First-principles data

Q: What does RPBE give for NaAgClBr (R3m)?
A: The single-crystal elastic constant C13 is 17.30 GPa, the single-crystal elastic constant C33 is 30.41 GPa and the single-crystal elastic constant C44 is 4.21 GPa.

Q: What does AM05 give for ZnTe (P6$_{3}$/mmc)?
A: The mean atomic volume is 22.9 Å3/atom.
In the lab, ZnTe (F-43m) shows a volume of 28.22 Å³/atom (diffraction).

Task: estimate the PBEsol result for VFe (Pm$\bar{3}$m).
Answer: mass density 7.755 g/cc, mean nearest-neighbour (NN) spacing 2.458 Å, cell parameter a 2.838 Å and average of the 8 shortest interatomic distances from the Fe site 2.458 Å
Experiment gives it a = 2.91 Å (CsCl type).

Task: estimate the PBEsol result for FeSnF4 (Cmmm).
Answer: maximum site-projected spin moment 3.558 Bohr magnetons

Q: What does PBEsol give for TaNbO$_{5}$ (Pm) (remark: doubtful: it includes the strain energy of another functional's geometry)?
A: The ΔE$_{f}$ is -2.92 eV per atom.

Task: estimate the WC result for TiSiC$_{2}$ (P3m1) (+3.6% biaxial strain parallel to (0001)).
Answer: calculated bandgap 1.18 eV

Task: estimate the GW (G0W0@PBE) result for h-BN (P63/mmc) (-2.4% uniaxial strain along [11-20]).
Answer: calculated bandgap 4.94 eV
Experimentally, unstrained BN (hexagonal layered, P63/mmc) has a band gap of 6.08 eV (two-photon excitation spectroscopy).

Task: estimate the PBEsol result for a two-dimensional (2D) nanosheet of MoS$_{2}$ (in-plane uniaxial ε = -0.8%, ⊥ shortest lattice translation).
Answer: calculated lowest direct bandgap 1.852 eV

Q: What does rev-vdW-DF2 give for W$_{3}$VS$_{5}$Se$_{3}$ (P3m1)?
A: The cell parameter a is 3.217 Å, the lattice parameter c is 25.11 Å, the mass density is 7.378 g/cc, the mean nearest-neighbour (NN) spacing is 2.443 Å, the shortest V nearest-neighbour distance is 2.337 Å and the maximum first-shell bond length around vanadium is 2.494 Å.

Task: estimate the HSE06 result for a two-dimensional (2D) nanosheet of ordered InSe$_{0.5}$S$_{0.5}$ (remark: doubtful).
Answer: electron affinity (EA) 4.09 eV

Task: estimate the PBEsol result for SnHfO4 (P-421m).
Answer: mass density 8.084 g/cc, mean nearest-neighbour (NN) spacing 2.070 Å, cell parameter a 4.800 Å, lattice parameter c 6.441 Å and average of the 6 shortest interatomic distances from the Hf site 2.083 Å

Task: estimate the PBEsol result for Heusler MnFe$_{2}$Al (remark: not the ground state).
Answer: wavenumber of the lowest-lying optical phonon at the Brillouin zone centre (negative if imaginary) 247.4 1/cm